{"compound": "ordered TaW0.8Mo0.2", "space_group": "P4/mmm", "method": "HSE06 hybrid DFT", "bulk modulus [GPa]": 259}
{"compound": "TaFePb2O6", "space_group": "P4/mmm", "observed": "TaFePb2O6 (alloy, R3m): ordered moment 3.08 μB (for Fe, 10 K, neutron powder diffraction)", "method": "TPSS", "remark": "not the ground state", "N(E) within ~0.2 eV of EF [states/eV per atom]": 0.254, "spin polarisation of the electronic states near the Fermi level [%]": -51.98, "largest local magnetic moment (spin contribution) [Bohr magnetons]": 3.657}
{"compound": "Hg2ZnS2Se", "space_group": "C2", "method": "r²SCAN0", "remark": "doubtful: it relaxed to a cell whose proportions differ from the given one's by over 8%", "calculated minimum direct band gap [eV]": 2.948}
{"compound": "stannite-type CuMn2InSe4", "space_group": "I-42m", "system": "-1% uniaxial strain along [110]", "method": "HSE06 hybrid DFT", "cell volume per atom [A^3/atom]": 25.2}
{"compound": "Sn3Sr4O10", "space_group": "I4/mmm", "system": "(100) in-plane biaxial strain of +1.6%", "method": "r²SCAN+rVV10", "calculated minimum direct band gap [eV]": 2.805}
{"compound": "Ga2Al5P7", "space_group": "R3m", "system": "-2% uniaxial strain along [11-20]", "method": "HSE06 hybrid DFT", "strain averaged over the two transverse directions [%]": 0.505}
{"compound": "CdAuTlS2", "space_group": "P2/c", "method": "DFT-LDA", "calculated bandgap [eV]": 0.55}
{"compound": "Ga4FeMn3Co8", "space_group": "Pm-3m", "method": "GGA-PBEsol", "theoretical density [g/cm^3]": 9.017, "average distance from each atom to its closest neighbor [Å]": 2.435, "a [Å]": 5.634, "average Fe-site bond length (8 nearest neighbors) [Å]": 2.431}
{"compound": "Hf3Sr4O10", "space_group": "I4/mmm", "method": "MGGAC", "directionally averaged hole effective mass (harmonic mean) [m₀]": 1.395}
{"compound": "MgCaRb2Sb2", "space_group": "P-4m2", "system": "uniaxial [001] strain of +1%", "method": "GGA-PBEsol", "effective mass of electrons [m₀]": 0.16}
{"compound": "LaRu2FeO6", "space_group": "R3", "system": "-1.2% biaxial strain in the (0001) plane", "method": "r2SCAN meta-GGA", "a [Å]": 5.348, "cell length c [Å]": 14.04, "theoretical density [g/cm^3]": 7.062, "average distance from each atom to its closest neighbor [Å]": 2.044, "d_min(Fe–first shell) [Å]": 2.033, "first-shell Fe bond distance (max.) [Å]": 2.139}
{"compound": "BiSr2I", "space_group": "R-3m", "method": "rev-vdW-DF2", "θD from the mean sound velocity [K]": 154.8}
{"compound": "Au2NiSn", "space_group": "R3m", "method": "HISS", "cell volume per atom [A^3/atom]": 18.1}
{"compound": "AlAg2ZnBa4", "space_group": "C2", "method": "MACE-MPA-0 (machine-learned potential)", "shear modulus (VRH average) [GPa]": 8.61, "aggregate Young's modulus Y (VRH) [GPa]": 22.41, "largest normal-mode wavenumber at the simulation cell's Brillouin-zone center [1/cm]": 205.2, "relative energy taking the Pmm2 atomic ordering with 50% unlike-species pairs as zero [meV/atom]": -3.597, "ν_VRH": 0.302, "polycrystalline longitudinal sound velocity [km s⁻¹]": 2.505}
{"compound": "Cr7Ge", "space_group": "Pm-3", "system": "+1% biaxial strain in the (111) plane", "method": "HSE06 hybrid DFT", "calculated bandgap [eV]": 0.00}
{"compound": "Zn3Mg3Se5Te", "space_group": "P3m1", "method": "PET-OMat-S+D3(BJ) (machine-learned potential)", "formation enthalpy [eV per atom]": -0.87}